Compound; Symmetry; System; Method; Remark; Result; observed
PdCo3Fe4; P4/mmm; ordering with P4/mmm symmetry, 50% of pairs unlike; PBEsol; -; "crystal density 9.084 g/cm3; mean nearest-neighbour (NN) spacing 2.451 Å"; -
VCl2; C2/m; (001) in-plane biaxial strain of -1%; PBE+D3(BJ); -; volume 20.0 Å³ per atom; -
GaInPAs; P3m1; (0001) in-plane biaxial strain of -1.6%; PBEsol; -; lowest zone-center optical phonon frequency (negative if imaginary) 48.11 cm⁻¹; -
Li4AsI; I4/mmm; -; PET-OMAD-S (machine-learned potential); -; "modulus of rigidity (Hill average) 12.57 GPa; VRH-averaged elastic modulus E 32.21 GPa; stiffness matrix element C11 38.56 GPa; stiffness matrix element C12 16.25 GPa; stiffness matrix element C13 8.87 GPa; stiffness matrix element C33 82.33 GPa"; -
ScY3Si6N8O6; Cm; -1% axial strain in the [100] direction; SevenNet-0 (machine-learned potential); -; "E_strain 0.919 meV/atom; longitudinal stress in uniaxial tension (+) or compression (−) -2.471 GPa"; -
Ge4NF4Cl; -; nanosheet; PBE; doubtful; valence band maximum below the vacuum level 4.96 eV; -
TiPbO3; Amm2; -; PBE; -; "lowest zone-center optical phonon frequency (negative if imaginary) 61.24 cm⁻¹; average high-frequency dielectric constant 7.001; polarization-averaged long-wavelength refractive index 2.646"; TiPbO3 (P4mm): electronic permittivity 6.25, refractive index 2.668 (ceramic, at 633 nm)
Ta2V3CN4; P3m1; -; MACE-MPA-0 (machine-learned potential); -; E_f -0.78 eV per atom; -
KAg2PS4; I-42m; +1% biaxial strain in the (100) plane; PBEsol; without LO-TO splitting; ω_max(Γ) 513 cm⁻¹; -
B4 MgO; -; in the ZnO lattice; PBEsol; -; computed band-gap energy 3.57 eV; unstrained MgO (magnesia, Fm-3m): band gap 7.8 eV
beta-SiC; -; +2.4% axial strain in the [110] direction; Tersoff (force field); -; volume 10.3 Å³ per atom; unstrained SiC (F-43m): volume 10.35 Å³/atom (diffraction)
GaS; P6_3mc; -; PBE+D3(BJ); -; "lattice constant a 3.591 Å; lattice parameter c 30.82 Å; crystal density 3.928 g/cm3; mean nearest-neighbour (NN) spacing 2.341 Å"; GaS (P63/mmc): density 3.8 g/cm³
MoW3GeSi7; Cm; (001) in-plane biaxial strain of +1.2%; PET-MAD-S 1.6 (machine-learned potential); -; volume 13.8 Å³ per atom; -
CrSrB3O7; Cmme; -; PBE+U; -; E_f -2.92 eV per atom; -
K2PtBr4; P4/mmm; +2.4% biaxial strain in the (001) plane; PBEsol; -; average electron effective mass 0.74 m0; -
ZrTiSi4; Amm2; -3.6% biaxial strain in the (100) plane, other dimensions held; MACE-MPA-0 (machine-learned potential); -; "E_strain 43.19 meV/atom; average in-plane normal stress (+ tensile, − compressive) -13.66 GPa"; -